Calculated properties

At the DFT (r2SCAN) level, Cd2HgIn3Sb3S3 (Cm) shows an atomic volume of 30.7 Å3/atom.
At the MS-B86bl level, selenium(IV) oxide (SeO2) (P41212) shows an atomic volume of 16.8 Å3/atom. As measured, SeO2 (P42/mbc) has a volume of 14.75 Å³/atom (286 K, diffraction).
At the DFT (PBEsol) level, ScNbS4 (P2/c) shows an atomic volume of 20.4 Å3/atom.
At the B3PW91 level, K3SbTe3 (R3m) shows an atomic volume of 42.0 Å3/atom. Measurements on K3SbTe3 (P213) find a volume of 40.09 Å³/atom (diffraction).
According to DFT (LDA), Ta3Ru2In3 (P-62m) has an atomic volume of 17.5 Å3/atom.
At the HSE03+SOC level, TiTa3C2P2 (P3m1) shows an atomic volume of 13.1 Å3/atom.
At the DFT (r2SCAN) level, Mg2Cd3S4Se (Imm2) shows an atomic volume of 24.9 Å3/atom.
According to OFR2, V2WRh (P4/mmm) has an atomic volume of 13.9 Å3/atom.
According to DFT (r2SCAN), MgPbSSe (C2/m) has an atomic volume of 23.4 Å3/atom.
According to DFT (r2SCAN), PdF4 (I41md) has an atomic volume of 12.6 Å3/atom. Measurements on PdF4 (Fdd2) find a volume of 12.57 Å³/atom (diffraction).
At the vdW-DF3-opt2 level, InGaO3 II shows an atomic volume of 11.7 Å3/atom. Experimentally, it has a volume of 11.42 Å³/atom (diffraction).
According to r2SCAN+rVV10, Li2CaSe2 (P-3m1) has an atomic volume of 21.0 Å3/atom.